Calculated properties

Compound & Space group & Case & Theory & Remark & Result & lab value \\
\hline
HfV3P2 & I4mm & - & HSE12s & - & atomic volume 13.7 A^3/atom & - \\
Fe3Ge & Fm-3m & (110) biaxial strain, ε = +1% & MACE-MPA-0 (machine-learned potential) & - & atomic volume 12.1 A^3/atom & unstrained Fe3Ge (P63/mmc): volume = 12.21 Å³/atom (diffraction) \\
BiSb3O8 & C2 & - & r2SCAN meta-GGA & - & static relative permittivity 20.6 & - \\
TiRh2Zn & P4/mmm & - & DFT (PBEsol) & - & average DOS within approximately ±0.2 eV of the Fermi level 0.296 states/eV per atom; average Fermi velocity 2.614 10⁵ m/s; Hill-averaged shear modulus G_H 78.57 GPa; modulus of elasticity (Hill average) 209.5 GPa; C11 283.6 GPa; C12 207.1 GPa & - \\
Hf3TiIn & Imm2 & +2% uniaxial strain along [100] & DFT (PBEsol) & - & lowest zone-center optical phonon frequency (negative if imaginary) 52.69 cm-1 & - \\
In2GaPSb2 & P3m1 & - & MACE-MPA-0 (machine-learned potential) & - & lowest zone-center optical phonon frequency (negative if imaginary) 23.85 cm-1 & - \\
Hf2TiN2 & R-3m & under +3.38% shear between [0001] and [1-100] & r2SCAN meta-GGA & - & E(ε) − E(0) 5.927 meV per atom; shear stress 4.097 GPa & - \\
Al2Ga2SbAs3 & Pmm2 & (001) biaxial strain, ε = -0.75% & r²SCAN-L & - & atomic volume 24.2 A^3/atom & - \\
Mg2Zn2STe3 & Pm & - & r2SCAN meta-GGA & - & lowest zone-center optical phonon frequency (negative if imaginary) 42.40 cm-1 & - \\
Ca2Hf3O8 & C2/m & - & HSE06 hybrid DFT & - & calculated E_g^dir 5.989 eV & - \\
LaPdSi & P-6m2 & -1.2% uniaxial strain along [1-100] & r2SCAN meta-GGA & - & average strain perpendicular to the loading direction 0.482 % & - \\
Nb2Ti3Ir & R-3m & with the lattice vectors of Zr2Ti3Ir & DFT (PBEsol) & - & average DOS within approximately ±0.2 eV of the Fermi level 1.036 states/eV per atom & - \\
KCaI2Br & P1 & (001) biaxial strain, ε = +3% & r2SCAN meta-GGA & - & atomic volume 43.4 A^3/atom & - \\
Hf5Al & Cmmm & - & HSE06 hybrid DFT & - & lowest zone-center optical phonon frequency (negative if imaginary) 93.11 cm-1 & - \\
ZrNi5 & Cmmm & with the lattice vectors of TiNi5 & HSE06 hybrid DFT & without LO-TO splitting & highest-frequency Γ mode without LO–TO splitting 300 cm-1 & - \\
Be2ZnHgS4 & P-42m & -0.5% biaxial strain in the (001) plane & r2SCAN meta-GGA & without LO-TO splitting & highest-frequency Γ mode without LO–TO splitting 541 cm-1 & - \\
Co2CuAl & Fm-3m & - & revTPSS & - & atomic volume 11.0 A^3/atom & - \\
Mn2FeCo & Pmm2 & 4 GPa & PET-OMat-S (machine-learned potential) & without LO-TO splitting & highest-frequency Γ mode without LO–TO splitting 296 cm-1 & - \\
Cd4S3Te & P-4m2 & - & PET-OMat-S (machine-learned potential) & without LO-TO splitting & highest-frequency Γ mode without LO–TO splitting 261 cm-1 & - \\
Sr4Sn4As3P & Cm & - & MACE-MPA-0 (machine-learned potential) & doubtful: the cell and its end members may not have kept one structure & energy relative to the composition-weighted average of SrSnAs and SrSnP in their Cmcm forms 12.42 meV per atom & - \\
Pd2CuGa & P4/mmm & - & r2SCAN meta-GGA & - & E_f -0.48 eV/atom & - \\
SnGe5Se5Te & P3m1 & - & WC & doubtful: the gap is so narrow that the bands may be inverted & average electron effective mass 0.41 m_0 & - \\
Ta2Nb2Ru & I4/mmm & - & DFT (PBEsol) & - & calculated bandgap energy 0.00 eV & - \\
Pt3TeS5 & Cm & +3% uniaxial strain along [010], other dimensions held & BEEF-vdW & doubtful: it relaxed to a cell whose proportions differ from the given one's by over 8% & E(ε) − E(0) 8.485 meV per atom; uniaxial tensile stress (negative in compression) 4.029 GPa & - \\